gamma-Si3N4 [Fd-3m] | HSEsol | calculated maximum gap around the Fermi energy: 4.534 eV | calculated HOMO-LUMO gap: 4.534 eV; vs lab value: band gap 4.8 eV (cubic spinel, powder, soft X-ray absorption and emission spectroscopy)
ClPZr [P3m1], O<sub>Cl</sub>, +2.4% (0001) epitaxial strain, dopant fraction 1/9 | DFT-r2SCAN | calculated maximum gap around the Fermi energy: 1.798 eV | calculated HOMO-LUMO gap: 0.000 eV
tetragonal PbTiO3 [P4mm], Bi substituting for Ti, 1 in 6 | PBEsol+U | calculated maximum gap around the Fermi energy: 2.071 eV | calculated HOMO-LUMO gap: 0.225 eV
rutile O<sub>2</sub>Sn [P4<sub>2</sub>/mnm], Si<sub>Sn</sub>, 1-in-8 replacement | DFT-PBEsol | calculated maximum gap around the Fermi energy: 1.038 eV | calculated HOMO-LUMO gap: 1.038 eV; vs lab value: O2Sn (P42/mnm): band gap 3.6 eV (n-type)
zincblende AlP | DFT-HSE06 | calculated maximum gap around the Fermi energy: 2.414 eV | calculated HOMO-LUMO gap: 2.414 eV; vs lab value: band gap 2.45 eV (300 K, indirect)
Cd6SSe5 [Cm], neutral Cd vacancy (site 5 of 6), 24-atom cell | PBEsol+D3(BJ) | calculated maximum gap around the Fermi energy: 0.712 eV | calculated HOMO-LUMO gap: 0.000 eV
HfSn2S4Se2 [P3m1] | DFT-HSE06 | calculated maximum gap around the Fermi energy: 1.302 eV | calculated HOMO-LUMO gap: 1.302 eV
Se<sub>5</sub>Te [P1] | DFT-PBEsol | calculated maximum gap around the Fermi energy: 0.215 eV | calculated HOMO-LUMO gap: 0.215 eV